Simulation summary

rVV10 predicts that C16H24B2P2 (space group P-1) (at 0.5 GPa) has a calculated lowest direct band-gap energy E$_{dir}$ of 3.882 eV.
r²SCAN+rVV10 predicts that Hf2ZrPd4Ge2Si2 (space group Immm) (on the lattice of Hf2ZrNi4Ge2Si2) has an average DOS within approximately ±0.4 eV of the Fermi level of 0.232 states/eV per atom.
PET-MAD-S 1.6 (machine-learned potential) gives Mg2HgSe3 (space group C2/m) a lowest zone-center optical phonon frequency (negative if imaginary) of -41.61 1/cm.
GGA-PBEsol predicts that Ru2CuAl6 (space group C2/m) (at 10 GPa) has an average DOS within approximately ±0.2 eV of the Fermi level of 0.197 states/eV per atom.
GGA-PBEsol gives ordered Ta$_{0.5}$Nb$_{0.5}$VO$_3$ (space group R3) (no spin) a calculated band gap E$_g$ of 0.00 eV.
WC predicts that cubic perovskite NbNaO$_3$ (at 8 GPa) (remark: doubtful) has a hole conductivity effective mass (directional harmonic mean) of 1.554 m₀.
HSE06 hybrid DFT predicts that Zn$_4$Sb$_2$S (space group I4/mmm) has an average DOS within approximately ±0.2 eV of the Fermi level of 0.295 states/eV per atom.
Experimentally, unstrained Nb2O5 (C2/c) has a volume of 11.91 Å³/atom (diffraction). r2SCAN meta-GGA predicts that N-Nb$_2$O$_5$ (-1.5% biaxial strain in the (100) plane) has an average volume per atom of 13.9 Å3/atom.
HSE06 hybrid DFT gives Mo$_2$Zr$_2$C$_3$N (space group R$\bar{3}$m) an average DOS within approximately ±0.2 eV of the Fermi level of 0.206 states/eV per atom.
GGA-PBEsol gives AlIn$_5$P$_5$Sb (space group Pmm2) (-2% uniaxial strain along [100]) (remark: doubtful: the gap is so narrow that the bands may be crossed or inverted) a calculated lowest direct band-gap energy E$_{dir}$ of 0.190 eV.
GGA-PBEsol predicts that PbCoMg (space group P4/nmm) has an average volume per atom of 18.6 Å3/atom.
GGA-PBEsol predicts that MnP-type PdSi (at 1.5 GPa) has an average DOS within approximately ±0.2 eV of the Fermi level of 0.237 states/eV per atom.
MACE-MPA-0 (machine-learned potential) gives Fe3RhNi8 (space group C2/m) an incompressibility of 209 GPa.
LAK gives CH$_7$N$_7$O$_4$ (space group Pc) (at 4 GPa) a calculated lowest direct band-gap energy E$_{dir}$ of 2.295 eV.
EAM (force field) gives Co$_3$Fe$_5$Ti (space group Imm2) a G$_H$ of 69.43 GPa, a Young's modulus (Voigt–Reuss–Hill average) of 183.9 GPa, a Poisson's ratio (Hill) of 0.324, an isotropic aggregate V$_P$ of 5.852 km s⁻¹, a speed of sound (shear waves, polycrystal) of 2.986 km s⁻¹ and a Debye temperature (elastic) of 435.8 K.
DFT-LDA gives Ca$_5$B$_3$O$_9$F (space group Cm) a calculated band gap E$_g$ of 4.08 eV.
HSE06 hybrid DFT gives ordered TiSi$_{0.5}$Ge$_{0.5}$O$_4$ (space group I$\bar{4}$m2) a ΔE$_f$ of -2.64 eV/atom.
PET-OMat-S (machine-learned potential) gives CdCu$_7$ (space group Fm$\bar{3}$m) (-0.75% uniaxial strain along [001]) an E$_{strain}$ of 0.108 meV per atom and a longitudinal stress in uniaxial tension (+) or compression (−) of -0.374 GPa.
HSE06 hybrid DFT predicts that Ba2Ga3Al4Ge (space group P-4m2) (+3% biaxial strain in the (001) plane) has an average volume per atom of 23.7 Å3/atom.
GGA-PBEsol gives La$_4$AsTe$_3$ (space group R$\bar{3}$m) (remark: doubtful: the k-mesh, or the interpolation on it, may be too coarse) an average DOS within approximately ±0.2 eV of the Fermi level of 0.520 states/eV per atom.
HSE06 hybrid DFT gives Ga2Al4P3Sb3 (space group P-4m2) (-2.4% biaxial strain in the (001) plane) a calculated lowest direct band-gap energy E$_{dir}$ of 1.145 eV, a hole conductivity effective mass (directional harmonic mean) of 0.220 m₀, an E$_{strain}$ of 10.93 meV per atom and an average of the two in-plane principal stresses (tension taken as positive) of -2.969 GPa.
GGA-PBEsol gives Ruddlesden-Popper SnSr$_2$O$_4$ (space group I4/mmm) (at 3 GPa) a hole conductivity effective mass (directional harmonic mean) of 1.293 m₀.
r2SCAN meta-GGA gives Sc$_6$InBAl$_4$N$_{12}$ (space group Cm) an average volume per atom of 12.4 Å3/atom.
rVV10 gives C$_5$H$_{10}$CdN$_4$O$_4$S$_2$ (space group P2$_1$2$_1$2$_1$) a lowest zone-center optical phonon frequency (negative if imaginary) of 36.50 1/cm.